| Compound | Symmetry | System | Method | Remark | Result | measured |
|---|---|---|---|---|---|---|
| HfZr2Nb2C2N3 | Imm2 | +1.6% uniaxial strain along [100] | GGA-PBEsol | - | D(E) averaged from about 0.2 eV below to about 0.2 eV above E_F 0.321 states/eV per atom; energy relative to the unstrained structure 3.711 meV atom⁻¹; applied uniaxial stress (σ > 0 for tension) 6.666 GPa | - |
| Sc2InC | P63/mmc | - | optB88-vdW | doubtful: it includes the strain energy of another functional's geometry | formation energy -0.65 eV per atom | - |
| CuAu-ordered AlGaAs2 | - | +1.5% biaxial strain in the (110) plane | r2SCAN meta-GGA | - | V/N 23.2 A^3/atom | - |
| Ti | Im-3m | - | GGA-PBEsol | - | V/N 16.6 A^3/atom | volume 17.68 Å³/atom (298 K, diffraction) |
| Co3PtSi4 | R3 | - | GGA-PBE | doubtful: it includes the strain energy of another functional's geometry | formation energy -0.48 eV per atom | - |
| L10 NiCu | P4/mmm | -2.4% biaxial strain in the (001) plane | EAM (force field) | - | lowest zone-center optical phonon frequency (negative if imaginary) 175.9 cm-1 | - |
| ScB7N8 | Cm | +1% uniaxial strain along [010] | PBE+D3(BJ) | - | computed direct band gap 1.293 eV | - |
| Hf2ZrS2Se4 | - | isolated sheet, +1.5% uniaxial strain in its plane, at right angles to a shortest lattice vector | r2SCAN meta-GGA | - | computed energy band gap 1.15 eV | - |